DFT results

Calculations on a neutral Pt vacancy (next to 4 Se and 2 Te) in a sheet of ordered PtSe1.5Te0.5 (24-site supercell) with r²SCAN+D3(BJ) yield a height between the outermost atoms of 8.348 Å, a mean outward shift of the defect site's first shell of neighbours of -0.120 Å and a largest shift of a host atom of 0.853 Å.
With PET-OMAD-S (machine-learned potential), we obtain for a Zr atom occupying an In lattice site in B1 InAs (1 out of 16) a substitution energy of -1.53 eV.
Calculations on the (100) facet of K2CuNbSe4 (space group Fddd) (film 5.7 angstroms in thickness) with DFT (r2SCAN) yield an electron affinity of 3.46 eV.
With r²SCAN+D3(BJ)+SOC, we obtain for HfTi4C5 (space group I4/m) a density of states within about 0.2 eV of the Fermi level of 0.128 states/eV per atom.
With HSE12, we obtain for the (100) facet of CaZnGa3 (space group I-4m2) (film 8.3 angstroms in thickness) a work function of 3.93 eV.
When MgO2 (Pa-3) is measured, the optical gap is 4.41 eV (nanostructure, UV-Vis absorption). Calculations on an Y atom occupying a Mg lattice site in cubic MgO2 (1 out of 16) with hybrid DFT (HSE06) yield a calculated widest gap near the Fermi level of 4.655 eV, a calculated gap between filled and empty levels of 0.000 eV, a net spin moment of the cell of 1 μB and a largest spin moment on one atom of 0.074 μB.
Calculations on SrAl2S4 (space group Cccm) with DFT (r2SCAN) yield a bulk modulus of 40 GPa.
Calculations on a Zr atom occupying a Ta lattice site in TaAu5 (space group Amm2) (1 out of 6) with r²SCAN+SOC (remark: doubtful: it includes the strain energy of another functional's geometry) yield a substitution energy of -1.47 eV.
Calculations on In4AlP2As3 (space group Cm) with DFT-PBEsol yield a volume of 25.9 Å³/atom.
Calculations on AgTeCl5F (space group I4mm) with PBEsol+D3(BJ) (remark: doubtful: it includes the strain energy of another functional's geometry) yield an energy of mixing from AgTeF6 and AgTeCl6 in the Fm-3m structure of 5.431 meV/atom.
Calculations on a Ga atom occupying a Ge lattice site (site 3 of 4) in SnGe2Si4 (space group P1) (1 out of 8) with hybrid DFT (HSE06) yield a density of states within about 0.4 eV of the Fermi level of 0.056 states/eV per atom.
Calculations on a two-dimensional structure of Ca2FeO3Br (space group P4/nmm) (1L nanosheet) with BEEF-vdW (remark: not the ground state) yield a calculated band gap of 0.00 eV.